First-principles data

According to DFT (r2SCAN), Ge3Pd2Ta (space group P2_12_12_1, No. 19) has a V/N of 16.6 Å3/atom. Experimentally, CuFeO2 (R-3m) has a volume of 11.41 Å³/atom (diffraction). At the hybrid DFT (HSE06) level, CuFeO2 (space group I41/a) shows a V/N of 14.8 Å3/atom. At the DFT (r2SCAN) level, CaO8PbSb2 (space group P-1, No. 2) shows a V/N of 12.8 Å3/atom. According to r2SCAN+rVV10, In3O6W (space group P-1, No. 2) has a V/N of 14.1 Å3/atom. According to DFT (r2SCAN), Ba6AuScHf2Ge2O18 (space group I4/mmm) has a V/N of 13.3 Å3/atom. At the r2SCANh level, O4TcV (space group I4_1md, No. 109) shows a V/N of 10.3 Å3/atom. According to r2SCAN+rVV10, Sc2SiTe5 (space group C2/m, No. 12) has a V/N of 30.2 Å3/atom. At the DFT (r2SCAN) level, N4Sc2Zn3 (space group P6_3/mmc, No. 194) shows a V/N of 11.4 Å3/atom. According to r2SCAN+rVV10, As2In4Se3 (space group Imm2, No. 44) has a V/N of 29.1 Å3/atom. At the r2SCAN+rVV10 level, iridium(III) sulfide (space group R-3c, No. 167) shows a V/N of 16.2 Å3/atom. At the r2SCAN+rVV10 level, AsCdGaO (space group P6_3, No. 173) shows a V/N of 20.3 Å3/atom. According to DFT (r2SCAN), AlMnSi2 (space group Pnma, No. 62) has a V/N of 13.2 Å3/atom.